DFT results

PBEsol gives technetium dioxide (TcO2) (P42/mnm, no. 136) a cell volume per atom of 10.4 Å3/atom.

PBEsol gives AlGaN2 (R3m, no. 160) (+3% biaxial strain in the (11-20) plane, other dimensions held) an E(ε) − E(0) of 27.79 meV per atom and an average in-plane normal stress (+ tensile, − compressive) of 12.77 GPa.

PBE predicts that nickel monosilicide (NiSi) (Fm-3m, no. 225) has a ΔEf of 0.02 eV atom⁻¹. Experimentally, NiSi (Pnma) has a formation enthalpy of -89.9 kJ/mol, or -0.466 eV/atom (298 K).

LDA predicts that ZnSe (P4/nmm) (remark: doubtful: it includes the strain energy of another functional's geometry) has an E − EWZ of 172.6 meV per atom.

PBEsol predicts that tetragonal barium peroxide (+1% uniaxial strain along [100]) has a static k value of 16.3. In experiments on unstrained BaO2 (I4/mmm), the static permittivity is 10.7 (298 K, at 2 MHz).

LDA gives As2GaIn (P3m1, no. 156) (at 6 GPa) a cell volume per atom of 23.2 Å3/atom.

PBE gives PdAl2Ge2 (P-3m1) a density of states within about 0.2 eV of the Fermi energy of 0.325 states/eV per atom.

MACE-MPA-0 (machine-learned potential) gives 3C-SiC (F-43m) an energy difference ΔE with respect to the Imm2 phase of -645.7 meV per atom.

PBEsol gives AlIn3N6Y2 (Pmm2, no. 25) (at 4 GPa) a lattice parameter along the a axis of 3.256 Å, a unit-cell parameter b of 4.653 Å, a lattice parameter c of 9.758 Å, a D_calc of 7.113 g/cc, a mean NN distance of 2.255 Å and an average distance from the Y site to its 6 nearest neighbors of 2.327 Å.

r2SCAN predicts that C15 ZrMo2 (Fd-3m) (+0.8% biaxial strain in the (001) plane) has a D_calc of 8.539 g/cc, a mean NN distance of 2.831 Å, a shortest Mo–neighbor distance in the first coordination shell of 2.683 Å, a longest Mo bond length in the first coordination shell of 2.706 Å and a lattice strain Δd/d0 of the (001) planes of -0.927 %. Measurements on unstrained ZrMo2 (C15 Laves, Fd-3m) find a density of 8605 kg/m³ (polycrystal, theoretical density from lattice constant, XRD).

PBEsol predicts that CoNi6Pt (R-3m, no. 166) has a D_calc of 11.27 g/cc, a mean NN distance of 2.375 Å, a lattice parameter along the a axis of 3.981 Å, a lattice parameter c of 19.52 Å and an average distance from the Pt site to its 8 nearest neighbors of 2.488 Å.

PBE+D3(BJ) gives α-tin a lattice parameter along the a axis of 6.573 Å, a D_calc of 5.553 g/cc, a mean NN distance of 2.846 Å and a smallest separation between any tin atom and another atom of 2.846 Å. In experiments on it, a = 6.489 Å (gray, 298 K) and the density is 5.769 g/cm³ (gray, cubic, 298 K).

PET-OMAD-S (machine-learned potential) predicts that AuNi2PtSi2 (P3m1, no. 156) (-1% biaxial strain in the (0001) plane) has a cell volume per atom of 13.6 Å3/atom.

PBEsol gives Cr2CsP2 (I4/mmm, no. 139) a cell volume per atom of 22.3 Å3/atom.

LDA gives 3R-indium monoselenide (remark: doubtful: the gap is so narrow that the bands may be crossed or inverted) a computed VBM–CBM gap of 0.11 eV. Experimentally, it has a band gap of 1.26 eV (γ, single crystal, 300 K, direct).

rSCAN gives cubic strontium hafnate (at 4 GPa) a computed minimum direct band gap of 4.682 eV. Measurements on SrHfO3 (Pnma) find a band gap of 6.1 eV (film, spectroscopic ellipsometry).

PBE0@PBE gives AlInSb2 (P3m1, no. 156) a computed VBM–CBM gap of 1.42 eV.

PBEsol predicts that Na4Mg2SeS3 (Fmm2) has a lowest optical phonon frequency at Γ (imaginary shown as negative) of 96.94 cm⁻¹, an orientationally averaged electronic relative permittivity εr,∞ of 3.609 and a directionally averaged long-wavelength refractive index of 1.900.

PBE gives N3VZr2 (P-3m1, no. 164) (on the lattice of Zr2NbN3) a mean NN distance of 2.247 Å and an average distance from the V site to its 6 nearest neighbors of 2.197 Å.

r2SCAN gives fcc sodium a cell volume per atom of 37.0 Å3/atom. As measured, Na (Im-3m) has a volume of 37.98 Å³/atom (78 K, diffraction).

PET-OMat-S (machine-learned potential) predicts that Mo2N5V3 (R-3m, no. 166) has a ΔEf of -0.70 eV atom⁻¹.

rigid-ion Morse (force field) predicts that MgSiO3 (C2/m) has a compression modulus of 145 GPa. Measurements on MgSiO3 (perovskite (orthorhombic), Pnma) find a bulk modulus of 246.4 GPa (298 K, adiabatic).

PBE gives ε-Ag3Sn (Pmmn, no. 59) a D_calc of 9.455 g/cc, a mean NN distance of 2.981 Å, a lattice parameter along the a axis of 4.883 Å, a unit-cell parameter b of 6.071 Å, a lattice parameter c of 5.241 Å and an average distance from the Ag site to its 12 nearest neighbors of 3.015 Å. In experiments on it, the density is 9.93 g/cm³ (Cu3Ti type (oP8)) and a = 4.78, b = 5.968, c = 5.184 Å (diffraction, on the paper's own axes).

MACE-MPA-0 (machine-learned potential) gives C3Mo2N4Ti5 (Cm, no. 8) (-1.5% biaxial strain in the (001) plane) a cell volume per atom of 9.7 Å3/atom.